Simulation summary

formula	space group	case	method	remark	theoretical smallest valence-to-conduction band gap at the same k-point [eV]	measured
AgSnSb	F-43m	(110) surface plane, 11.9 Å thick	TASK	doubtful: the gap is so narrow that the bands may be crossed or inverted	0.457	-
ordered CdS$_{0.6}$Te$_{0.4}$	R3m	-	r2SCAN+SOC	doubtful: the gap is so narrow that the bands may be crossed or inverted	0.032	-
Cs$_{2}$CdAsH	P2$_{1}$/m	-	GGA-PBEsol	-	1.493	-
tetragonal Cs2PdI2Cl4	I4/mmm	-	HSE	-	2.170	-
Ba$_{2}$HfSe$_{4}$	I4/mmm	(100) surface plane, 5.1 Å thick	r²SCAN	-	2.107	-
Ga$_{2}$BP$_{3}$	Cm	(010) surface plane, 10.9 Å thick	HSE	-	1.616	-
PbZrF6	-	(110) film, about 9 Å thick	HSE	-	6.836	-
HfTe2Cl2	C2/m	(001) surface, 12.9 Å film	HSE	-	1.095	-
Cs$_{3}$AuGe$_{4}$	Pmmn	(100) surface plane, 7.1 Å thick	HISS	-	1.241	-
PtSnS	Pca2$_{1}$	(100) surface plane, 12.2 Å thick	GGA-PBEsol	doubtful: the gap is so narrow that the bands may be crossed or inverted	0.222	-
Zn$_{3}$Sb$_{2}$	P-1	(100) surface plane, 8.4 Å thick	HSE	-	1.033	-
Ga$_{3}$B$_{2}$P$_{3}$Sb$_{2}$	R3m	(11-20) surface plane, 5.6 Å thick	HSE	-	0.827	-
Cs2SnCl2I2	I4/mmm	-	GGA-PBEsol	-	1.292	optical gap = 2.62 eV (powder, diffuse reflectance)
ordered Mg$_{0.5}$Hg$_{0.5}$S	Cm	(010) surface plane, 10.3 Å thick	sX-LDA	-	2.320	-
Rb$_{3}$Cd$_{2}$Cl$_{7}$	I4/mmm	(001) surface plane, 13.1 Å thick	r2SCAN+D4	-	3.788	-
alpha-TeO$_{2}$	-	(101) surface plane, 4.1 Å thick	HSE	-	3.196	bulk TeO2 (alpha-TeO2 (paratellurite), P41212): smallest direct gap = 3.79 eV (powder, diffuse reflectance spectroscopy)